TaRh2Al (No. 123), -1% axial strain in the [110] direction; DFT (r2SCAN); cell volume per atom 14.3 Å3/atom
IrRhGe4 (No. 123); DFT (r2SCAN); cell volume per atom 17.1 Å3/atom
Ti4Co2AuIn4 (No. 10); DFT (PBEsol); cell volume per atom 17.0 Å3/atom
PdAuSb2 (No. 164); MACE-MPA-0 (machine-learned potential); cell volume per atom 22.8 Å3/atom
LuHf2NbO8 (No. 119); DFT (PBEsol); cell volume per atom 13.2 Å3/atom
ordered Mg0.5Cd0.25Zn0.25Te (No. 8); DFT (PBEsol); cell volume per atom 32.0 Å3/atom
C40 NbSi2 (No. 181); DFT (PBEsol); cell volume per atom 14.4 Å3/atom; vs experiment: volume 14.60 Å³/atom (diffraction)
PtPdGeSi (Pm); DFT (PBEsol); cell volume per atom 15.4 Å3/atom